{"compound": "CaZr(SO4)3", "space_group": "R3c", "method": "HSE06", "cell volume per atom [A^3/atom]": 16.2}
{"compound": "NiU", "space_group": "No. 199", "method": "r²SCAN", "cell volume per atom [A^3/atom]": 16.0}
{"compound": "Ag2MnSnTe4", "space_group": "No. 121", "method": "r²SCAN", "cell volume per atom [A^3/atom]": 33.0}
{"compound": "CNb2O24P6Sn", "space_group": "No. 146", "method": "r²SCANh", "cell volume per atom [A^3/atom]": 13.2}
{"compound": "γ-dicalcium silicate", "method": "r²SCAN+rVV10", "cell volume per atom [A^3/atom]": 13.6, "measured": "volume = 14.02 Å³/atom (diffraction)"}
{"compound": "SSe2Y2", "space_group": "No. 71", "method": "r²SCAN+rVV10", "cell volume per atom [A^3/atom]": 27.4}
{"compound": "AlGaO2", "space_group": "No. 166", "method": "r²SCAN+rVV10", "cell volume per atom [A^3/atom]": 10.2}
{"compound": "BaNi3Si2", "space_group": "P63/mmc", "method": "PBEsol", "cell volume per atom [A^3/atom]": 16.4}
{"compound": "Cu2InLa", "space_group": "No. 225", "system": "spin-paired calculation", "method": "r²SCAN", "cell volume per atom [A^3/atom]": 20.1, "measured": "Cu2InLa (Fm-3m): volume = 20.14 Å³/atom (diffraction)"}
{"compound": "CdHg2Se2Te", "space_group": "No. 36", "method": "r²SCAN+rVV10", "cell volume per atom [A^3/atom]": 30.7}
{"compound": "Cu16Gd15O48Sc", "space_group": "No. 146", "method": "HSE06", "cell volume per atom [A^3/atom]": 10.8}
{"compound": "O8P2SrTi", "space_group": "No. 15", "method": "r²SCAN+rVV10", "cell volume per atom [A^3/atom]": 12.8, "measured": "volume = 12.90 Å³/atom (293 K, diffraction)"}
{"compound": "Ca5Nb4O15", "space_group": "P-3m1", "method": "r²SCAN+rVV10", "cell volume per atom [A^3/atom]": 12.6}
{"compound": "BCs3P2", "space_group": "No. 15", "method": "HSE06+D3", "cell volume per atom [A^3/atom]": 34.5, "measured": "volume = 36.78 Å³/atom (diffraction)"}
{"compound": "AsCu8", "space_group": "No. 139", "method": "r²SCAN", "cell volume per atom [A^3/atom]": 12.0}
{"compound": "corundum (alumina)", "method": "r²SCAN", "cell volume per atom [A^3/atom]": 8.5, "measured": "volume = 8.47 Å³/atom (diffraction)"}